TiAgNiAl intermetallic (space group #216), on the lattice of TiRhNiAl by optB88-vdW -> calculated Eg 0.0 eV
B1 lanthanum phosphide by HSEsol (remark: doubtful: the gap is so narrow that the bands may be crossed or inverted) -> calculated Eg 0.1 eV
dysprosium yttrium vanadium oxide (DyYV2O8) (space group #119) by DFT-HSE06 -> calculated Eg 4.0 eV
magnesium cadmium zinc oxide (MgCdZn2O4) (space group #65) by DFT-PBEsol -> calculated Eg 0.8 eV
HfTaW4 intermetallic (space group #65), on the lattice of TiTaW4 by DFT-HSE06 -> calculated Eg 0.0 eV
cesium zinc zirconium sulfide (Cs2Zn3Zr2S8) (space group #2) by DD-PBE0 -> calculated Eg 3.3 eV
stibnite (Sb2S3) (space group Pnma) by DSH -> calculated Eg 1.8 eV; vs measured: band gap = 1.7 eV (0 K)
Sr2SSe (space group #123) by DFT-PBEsol -> calculated Eg 2.1 eV
Mg3NP (space group Pm-3m) by WC -> calculated Eg 1.7 eV
MoPt2Au2 intermetallic (space group #164), +2% uniaxial strain along [1-100], other dimensions held by DFT-r2SCAN -> calculated Eg 0.0 eV
wolframite-type magnesium molybdate, at 4 GPa by DD-RSH-CAM -> calculated Eg 5.1 eV; vs measured: MgMoO4 (C2/m) at ambient pressure: band gap = 4.97 eV (single crystal, optical absorption edge)
Mg2BaSe2S (space group #44) by GW (G₀W₀@r²SCAN) -> calculated Eg 3.1 eV
Hf3SiO8 (space group #215) by DD-RSH-CAM -> calculated Eg 7.2 eV
InHf4PC2 (space group #187) by DFT-HSE06 -> calculated Eg 0.0 eV
sodium iridium selenide (NaIrSe2) (space group #160) by GW (G₀W₀@r²SCAN) -> calculated Eg 1.4 eV
Ca2STe (space group R3m) by DFT-PBEsol -> calculated Eg 2.3 eV
GaIn5P4Sb2 (space group #21) by DFT-HSE06 -> calculated Eg 0.7 eV
Sn2Pb3Se2Te3 (space group R3m) by GW (G₀W₀@r²SCAN) -> calculated Eg 0.6 eV
AgGaSeTe (space group I212121) by DSH -> calculated Eg 1.6 eV
MgLiFrTeSe (space group #20) by DFT-PBEsol -> calculated Eg 2.3 eV
tungsten tantalum silicide (W2TaSi6) (space group #69) by HISS -> calculated Eg 0.0 eV
spinel Ti2MgO4, +3% biaxial strain in the (110) plane by DFT-PBEsol -> calculated Eg 0.0 eV
Al5P3NSb (space group #160) by TASK -> calculated Eg 0.0 eV
TiIn intermetallic (space group #51), on the lattice of TiAl by vdW-DF-C09 -> calculated Eg 0.0 eV
CdHg2ZnTe4 (space group P-4m2), +2% biaxial strain in the (110) plane, other dimensions held by evGW0@r²SCAN -> calculated Eg 0.6 eV
γ-tellurium dioxide, +1.5% shear strain between [010] and [001] by optB88-vdW (remark: doubtful: it relaxed to a cell whose proportions differ from the given one's by over 8%) -> calculated Eg 2.7 eV; vs measured: unstrained TeO2 (α, P41212): optical gap = 3.75 eV
Sn2GePb5 (space group #6), +1.5% biaxial strain in the (001) plane by HSE03 -> calculated Eg 0.0 eV
Zn3MgSe2Te2 (space group #38) by DFT (LDA) -> calculated Eg 1.0 eV
CdHgS2 (space group Pmc21), on the lattice of MgHgS2 by DFT-HSE06 -> calculated Eg 1.4 eV
AuK2Br2Cl2 (space group #65), -0.5% biaxial strain in the (001) plane by optB86b-vdW -> calculated Eg 0.0 eV
monoclinic Cu2SiS3 (space group #9), +3% biaxial strain in the (001) plane by SCAN+rVV10 -> calculated Eg 1.5 eV; vs measured: unstrained Cu2SiS3 (Cc): band gap = 2.56 eV (powder)
AsSb3STe5 (space group R3m) by DFT-HSE06 -> calculated Eg 0.6 eV